DFT results

vanadium diselenide (VSe2) in P-3m1 by PBE+D3(BJ) (remark: not the ground state) => a-axis lattice constant 3.296 Å, c 5.990 Å, calculated density 6.156 g/cm3, average distance from each atom to its closest neighbor 2.470 Å, average interlayer spacing 5.990 Å; vs measured: a = 3.358, c = 6.101 Å (1T polytype, 300 K, powder X-ray diffraction)
In3AlGaN2As3 in Cm, (0 1 0) slab, thickness t = 3.9 Å by HSE03 => electron affinity (EA) 3.47 eV